Calculated properties

Experimentally, Co2MnGe (Fm-3m) has a formation enthalpy of -126.4 kJ/mol (powder, 298 K, high-temperature direct synthesis calorimetry).
Q: What does PBE+D3 give for Co2MnGe in Fm-3m?
A: The energy of formation is -0.29 eV/atom.